Computed values

Q: What does AM05 give for HfSnTe4 in Imma (remark: doubtful: it includes the strain energy of another functional's geometry)?
A: The ΔEf is -0.41 eV per atom.

Q: What does DFT-PBEsol give for HfZr2Ti2N5 in R-3m?
A: The ΔEf is -1.93 eV per atom.

Q: What does PET-MAD-S 1.6+D3(BJ) (machine-learned potential) give for an atomically thin sheet of Sb₂SSeI₂ (+3% biaxial strain in its plane)?
A: The strain energy is 4.400 meV atom⁻¹ and the mean in-plane 2D stress (positive = tensile) is 0.700 N/m.

Task: estimate the DFT (LDA) result for ordered In₀.₅Ga₀.₅S in P6̄m2, hexagonal.
Answer: effective mass of electrons 0.15 m0

Task: estimate the DFT-PBEsol result for Nb2TaCN2 in P3m1.
Answer: ΔEf -1.03 eV per atom

Q: What does DFT-PBEsol give for ZrWO5 in I4mm?
A: The ΔEf is -2.57 eV per atom.

Q: What does SevenNet-0 (machine-learned potential) give for Ni₂Zr₃PdSi₃ in P3m1, trigonal?
A: The volume per atom is 17.8 Å³/atom.

As measured, unstrained MnO (NaCl type, rhombohedrally distorted, R-3m) has a = 4.45 Å. As measured, unstrained MnO (manganosite, Fm-3m) has a density of 5.4 g/cm³.
Q: What does DFT-PBEsol give for MnO in R3̄m, rhombohedral (-1.5% biaxial strain in the (0001) plane)?
A: The cell parameter a is 3.098 Å, the c-axis lattice parameter is 7.414 Å, the density ρ is 5.733 g/cm3, the ⟨dNN⟩ is 2.174 Å, the shortest bond length from O to its first coordination sphere is 2.174 Å and the longest O bond length in the first coordination shell is 2.174 Å.

Experimentally, Ir3Nb (Pm-3m) has a volume of 14.75 Å³/atom (diffraction).
Task: estimate the DFT (r2SCAN) result for Ir₃Nb in Pm3̄m, cubic.
Answer: volume per atom 14.8 Å³/atom

Q: What does DFT-PBE give for TiSi3Ge4 in P-43m?
A: The softest optical mode frequency at q = 0 (negative if unstable) is 74.46 cm-1.

Q: What does SevenNet-l3i5 (machine-learned potential) give for Al₁₀CrW in P312, trigonal (remark: without LO-TO splitting)?
A: The highest phonon wavenumber at q = 0 (without LO–TO splitting) is 362 cm-1.

Q: What does hybrid DFT (HSE06) give for an atomically thin sheet of Sn₃ZnO₄ (remark: doubtful)?
A: The conduction band minimum below the vacuum level is 2.39 eV.

Q: What does DFT-PBE give for Re₂La₃O₁₀ in C2/m, monoclinic (-2.25% biaxial strain in the (001) plane)?
A: The magnetization M is 0.05 μB per atom.

Task: estimate the DFT-PBEsol result for an atomically thin sheet of SbNbC₂ (+2.4% uniaxial strain in its plane, at right angles to a shortest lattice vector) (remark: doubtful).
Answer: ionization potential 5.80 eV

Q: What does LDA (VWN) give for B2 PdMn (-1% uniaxial strain along [001])?
A: The magnetization M is 0.00 μB per atom.

As measured, CuPt7 (Fm-3m) has a volume of 14.77 Å³/atom (diffraction).
Task: estimate the DFT-PBE result for CuPt₇ in Fm3̄m, cubic.
Answer: volume per atom 15.2 Å³/atom

Task: estimate the MACE-MPA-0 (machine-learned potential) result for an atomically thin sheet of MoNbSe₄.
Answer: ΔEf -0.77 eV per atom

Q: What does DFT-PBE give for ZnPbSeTe in R3m, rhombohedral (remark: doubtful: it includes the strain energy of another functional's geometry)?
A: The ΔEf is -0.32 eV per atom.

Q: What does DFT (r2SCAN) give for ordered W₀.₂Mo₀.₈ in I4/m, tetragonal?
A: The density of electronic states g(E) within roughly 0.2 eV on either side of the Fermi level is 0.521 states/eV per atom.

Task: estimate the HSE06@PBE result for an atomically thin sheet of GeBrI.
Answer: calculated smallest valence-to-conduction band gap at the same k-point 3.512 eV

Task: estimate the PBE+D3(BJ) result for Sn2VSe3Te3 in P3m1.
Answer: calculated band-gap energy 0.00 eV

Q: What does GFN1-xTB (tight binding) give for ordered Ge₀.₃₇₅Si₀.₆₂₅ in Amm2, orthorhombic?
A: The softest optical mode frequency at q = 0 (negative if unstable) is 65.80 cm-1.

Q: What does DFT (r2SCAN) give for Mn₃NiLi₂O₈ in R3̄m, rhombohedral (+1% biaxial strain in the (0001) plane) (remark: not the ground state; doubtful: it includes the strain energy of another functional's geometry)?
A: The strain energy is 5.638 meV atom⁻¹.

Task: estimate the DFT-PBE result for ordered Cd₀.₂₅Hg₀.₂₅Zn₀.₅S in P3m1, trigonal (remark: doubtful).
Answer: average high-frequency dielectric constant 7.299 and orientationally averaged refractive index in the long-wavelength limit 2.702